Computed values

Crystal, Space group, System, Theory, Remark, Result, measured
PtCuAl4, Cmme, "(110) surface, 6.7 Å film", r2SCAN meta-GGA, doubtful: it includes the strain energy of another functional's geometry, surface energy 1.23 J/m2, -
RuNiSi₂(001) slab, P2₁, d_slab = 13.7 Å, DFT-LDA, -, work function 4.70 eV, -
ordered Hf₀.₅Zr₀.₅SSe, Cm, "ultrathin sheet, 2 layers thick", DFT-LDA, doubtful, ionization energy 5.86 eV, -
GaS, R3̄m, "ultrathin sheet, 2 layers thick", PBE+D3(BJ), -, mean distance to the nearest neighbour 2.359 Å; height between the outermost atoms 12.37 Å; mean spacing of the layers 7.714 Å, -
wolframite InTaO₄(001) slab, -, d_slab = 7.8 Å, DFT (PBEsol), -, surface energy 1.47 J/m2, -
TiTaNbAl₉, Cm, -, r2SCAN meta-GGA, -, energy of formation -0.43 eV/atom, -
ordered Mg₀.₂Zn₀.₈O, Cm, "neutral Va_Zn (site 3 of 4), simulation box of 30 atoms", DFT (PBE), -, calculated widest gap near the Fermi level 1.304 eV; calculated gap between filled and empty levels 0.000 eV, "Mg0.2Zn0.8O (wurtzite, P63mc): band gap 3.58 eV (film, 300 K, UV-Vis transmittance and reflectance)"
ordered Ga₀.₅Al₀.₅Sb₀.₇₅As₀.₂₅(112̄0) slab, R3m, d_slab = 10.8 Å, DFT (PBE), -, electron affinity 4.13 eV, -
Sc2AlN3, C2/m, "neutral N vacancy (site 2 of 4), 24-atom cell, from the pure elements", PET-MAD-S 1.6 (machine-learned potential), -, defect formation energy 3.78 eV, -
Zn2SSe, R3m, "(11-20) surface, 3.9 Å film", RPBE, -, ionization energy 5.91 eV, -
Al3V3N8, P-6, "C substituting for N (next to 3 V), 6.25% C", r2SCAN meta-GGA, doubtful, spin polarisation near the Fermi level -8.60 %; net spin moment of the cell 0.142 μB; largest spin moment on one atom 0.040 μB, -
YCl, R3̄m, "ultrathin sheet, 1-layer-thick film", r²SCAN+D3(BJ), -, work function 4.66 eV, -
ordered In₀.₅Ga₀.₅As₀.₅Sb₀.₅(112̄0) slab, R3m, d_slab = 6.4 Å, DFT-LDA, -, mean distance to the nearest neighbour 2.549 Å; distance between the film's outermost nuclei 5.128 Å; shortest distance between two atoms 2.448 Å, -
ordered Li₂Ge₀.₅Si₀.₅S₃, Cm, -, DFT (PBE), -, hole mass (harmonic mean over directions) 1.825 m_e, -
diamond cubic Si, Fd-3m, -, r2SCAN meta-GGA, -, volume 20.2 Å³/atom, "volume 20.02 Å³/atom (298 K, diffraction)"
CdZn3S3Se, Cm, "neutral S interstitial, 32-atom cell, from the pure elements", PET-OMAD-S (machine-learned potential), -, defect formation energy 1.91 eV, -